First-principles data

1. monoclinic Bi2O2ClBr (P2_1/m), 2D sheet, number of layers: 1: HSE06@PBE ionization potential 8.01 eV
2. tetragonal In5P4As (I-4m2), (100)-oriented surface, 8.5 Å thick layer: LDA electron affinity 4.31 eV
3. orthorhombic CdInAlO4 (Imma), N at the O position (N_O) (next to 1 Al, 1 Cd and 2 In), substituted fraction x = 1/16: r2SCAN net spin moment of the cell 0.999 μB
4. delta-WN (P-6m2), (11-20) surface, 8.5 Å film: PBEsol surface energy 2.02 J/m²
5. zinc-blende CdSe, (110)-oriented surface, 8.6 Å thick layer: HSE06@PBE computed smallest direct gap 2.155 eV [experiment: bulk CdSe (zincblende, F-43m): band gap 1.7 eV (300 K)]
6. orthorhombic Lu2Se3 (Immm), (010)-oriented surface, 8.3 Å thick layer: r2SCAN surface energy 0.48 J/m²
7. wurtzite BP: rSCAN computed smallest direct gap 2.887 eV [experiment: BP (F-43m): smallest direct gap 4.25 eV (film, photo- and electroreflectance)]
8. CdZnSeTe (R3m), (11-20) surface, 8.6 Å film: PBE (remark: doubtful: it includes the strain energy of another functional's geometry) surface energy 0.24 J/m²
9. orthorhombic LaSO (Cmce), (110)-oriented surface, 5.4 Å thick layer: PBE ionization potential 3.84 eV
10. tetragonal ZrGeO4 (P4/nbm), Bi at the Ge position (Bi_Ge), substituted fraction x = 1/4: LDA net spin moment of the cell 0.968 μB, largest spin moment on one atom 0.265 μB
11. Ti2CN (R-3m), Pb substituting for Ti (next to 6 C), 25% Pb: PBEsol density of states within about 0.4 eV of the Fermi level 0.187 states/eV per atom
12. tetragonal CdAg (P4/mmm): PBEsol volume 18.1 Å³ per atom [experiment: CdAg (Pm-3m): volume 18.46 Å³/atom (diffraction)]